{"formula": "FeAuF6", "sg": "R-3", "case": "+0.8% biaxial strain in the (10-10) plane", "xc": "r²SCAN", "net spin moment [μB per atom]": 0.4}
{"formula": "Rb2AgAuTe2", "sg": "#187", "xc": "HSE", "C44 [GPa]": 10.41, "Poisson's ratio νH in the Hill approximation": 0.261, "polycrystalline longitudinal elastic wave velocity vl [km/s]": 2.823, "transverse wave speed cT in a polycrystalline solid [km/s]": 1.605, "elastic-constant Debye temperature TD [K]": 162.8}
{"formula": "Ge7C", "sg": "Cm", "xc": "SevenNet-0 (machine-learned potential)", "remark": "doubtful: it relaxed to a cell whose proportions differ from the given one's by over 8%", "bulk modulus B0 [GPa]": 54}
{"formula": "ordered In0.25Ga0.25Al0.5N", "sg": "#8", "xc": "r²SCAN", "transverse wave speed cT in a polycrystalline solid [km/s]": 4.388, "elastic-constant Debye temperature TD [K]": 637.0}
{"formula": "CaIrO3-type MgGeO3", "case": "-1% biaxial strain parallel to (010)", "xc": "r²SCAN", "longest Ge–X distance (X = first-shell neighbor) [Å]": 1.902, "lattice strain Δd/d0 of the (010) planes [%]": 0.426}
{"formula": "CuPbSeTe", "sg": "#26", "case": "keeping the SnPbSeTe lattice", "xc": "TM", "electronic density of states near the Fermi level (within about 0.4 eV) [states/eV per atom]": 0.803}
{"formula": "CaLaGa2Si2", "sg": "#164", "xc": "r2SCAN+SOC", "electronic density of states near the Fermi level (within about 0.4 eV) [states/eV per atom]": 0.348}
{"formula": "Ti4W", "sg": "#166", "xc": "r2SCAN+SOC", "calculated E_gap [eV]": 0.0}
{"formula": "NaAgYInI6", "sg": "#146", "case": "-1% biaxial strain parallel to (0001)", "xc": "MN15", "calculated direct band gap [eV]": 4.806}
{"formula": "ordered Sn0.25Ge0.75", "sg": "#63", "xc": "r²SCAN", "remark": "metallic, and in good metals electrons carry most of the heat; the lattice part leaves out scattering by electrons, so may be too high", "lowest optical phonon frequency at Γ (imaginary shown as negative) [cm^-1]": 49.44, "orientation-averaged phonon thermal conductivity at 300 K [W/(m K)]": 28.27, "mean κ_lat of the monoisotopic crystal at T = 300 K [W/(m K)]": 30.82}
{"formula": "LaW2Si2C", "sg": "#123", "xc": "GGA-PBEsol", "electrical resistivity at 300 K [micro-ohm cm]": 31}
{"formula": "K2PtS2", "sg": "#36", "case": "at 3 GPa", "xc": "MACE-MPA-0 (machine-learned potential)", "mean atomic volume [Å^3/atom]": 24, "experiment": "K2PtS2 (Immm) at ambient pressure: volume = 23.82 Å³/atom (diffraction)"}
{"formula": "Ti2MoPt", "sg": "#225", "xc": "LAK", "ΔEf [eV atom⁻¹]": -0.7}
{"formula": "TiTaIr2", "sg": "Pm", "xc": "GGA-PBEsol", "lowest optical phonon frequency at Γ (imaginary shown as negative) [cm^-1]": 84.89, "electron-phonon coupling strength λ": 0.630, "mean free path le of conduction electrons at 300 K [nm]": 4.530}
{"formula": "CaLaFe2C2", "sg": "#74", "xc": "HSE", "polycrystalline longitudinal elastic wave velocity vl [km/s]": 5.063, "transverse wave speed cT in a polycrystalline solid [km/s]": 2.696, "elastic-constant Debye temperature TD [K]": 351.3}
{"formula": "HfVZn", "sg": "#129", "xc": "GGA-PBEsol", "electronic density of states near the Fermi level (within about 0.2 eV) [states/eV per atom]": 1.112, "direction-averaged ωp [eV]": 4.136, "ħω_p,ab [eV]": 4.787, "Drude ħω_p (c-axis component) [eV]": 2.342, "ρ0λ averaged over transport directions [10⁻¹⁶ Ω m²]": 9.909, "ab-plane ρ × λ [10⁻¹⁶ Ω m²]": 7.409}
{"formula": "MgInAlO4", "sg": "#160", "case": "under uniaxial strain of +3% in the [0001] direction, other dimensions fixed", "xc": "GGA-PBEsol", "calculated direct band gap [eV]": 2.596}
{"formula": "Rh4AgLi", "sg": "#47", "case": "under +3.6% shear between [010] and [001]", "xc": "HSE", "remark": "without LO-TO splitting", "ω_max(Γ) [cm^-1]": 545}
{"formula": "Na2Ga2O2SSe", "sg": "Pm", "case": "+1% biaxial strain in the (001) plane", "xc": "r²SCAN", "calculated direct band gap [eV]": 2.994}
{"formula": "BaPtZn", "sg": "#194", "case": "under uniaxial strain of +2% in the [11-20] direction", "xc": "OFR2", "electronic density of states near the Fermi level (within about 0.2 eV) [states/eV per atom]": 0.429}
{"formula": "BaAg2SiS3Se", "sg": "P1", "xc": "PET-OMAD-S (machine-learned potential)", "ΔEf [eV atom⁻¹]": -0.9}
{"formula": "Ag2ScAlO4", "sg": "#164", "case": "superlattice with a 1 + 1 repeat", "xc": "AM05", "remark": "doubtful", "mh* (harmonic average over directions) [m0]": 0.776}
{"formula": "NaAg4I5", "sg": "#139", "xc": "r²SCAN", "remark": "doubtful: two programs disagree under PBEsol", "linear birefringence (e-ray index minus o-ray index)": -0.020}
{"formula": "Ag2ZrCl6", "sg": "#148", "case": "+1% biaxial strain parallel to (0001)", "xc": "r2SCAN+rVV10", "mean atomic volume [Å^3/atom]": 24}